Simulation summary

rhombohedral Al1 Te1 (space group R3m, no. 160), at p = 4 GPa by rev-vdW-DF2 (remark: doubtful) → lattice thermal conductivity in the c direction at 300 K 5.334 W/mK
monoclinic Ba1 Hf3 O8 Sr1 (space group Cm, no. 8) by vdW-DF-cx → conduction-band effective mass 0.74 m₀
Sc2TiAlO (space group P4/mmm) by r2SCAN → length of lattice vector a 4.395 Å, c lattice constant 4.072 Å, D_calc 3.817 g/cc, average distance from each atom to its closest neighbor 2.292 Å
NiSi (space group Pmmn) by PBEsol (remark: without LO-TO splitting) → highest Γ-point phonon frequency 417 1/cm; vs experiment: NiSi (Pnma): highest zone-centre phonon 398 cm⁻¹ (film, Raman scattering at room temperature)
rhombohedral In7 P6 Sb1 (space group R3m, no. 160) by HSE06 → volume 27 A^3/atom
tetragonal Al1 Cu1 Ru2 (space group P4/mmm, no. 123) by MS-PBEl (remark: doubtful) → mean carrier speed at the Fermi energy 3.958 10⁵ m/s
tetragonal Sn1 Te4 Zn2 (space group I4̄, no. 82) by SevenNet-l3i5+D3(BJ) (machine-learned potential) → bulk modulus 38 GPa
orthorhombic As1 Au1 Sr1 (space group Cmcm, no. 63) by r2SCAN → volume 25 A^3/atom
monoclinic As5 Ga6 Sb1 (space group Cm, no. 8) by PET-OMAD-S (machine-learned potential) → volume 24 A^3/atom
scheelite-type LuVO4 (space group I41/a) by PET-MAD-S 1.6 (machine-learned potential) → volume 11 A^3/atom; vs experiment: LuVO4 (I41/amd): volume 12.80 Å³/atom (298 K, diffraction)
rhombohedral C2 Nb1 Ta2 (space group R3̄m, no. 166), in the unit cell of NbV₂C₂ by PBEsol → room-temperature resistivity 10 μΩ·cm
monoclinic ordered AgScS₁.₅Se₀.₅ (space group C2, no. 5), -1% biaxial strain parallel to (001) by PBEsol → total energy per atom referenced to zero strain 0.628 meV/atom, average of the two in-plane principal stresses (tension taken as positive) -0.417 GPa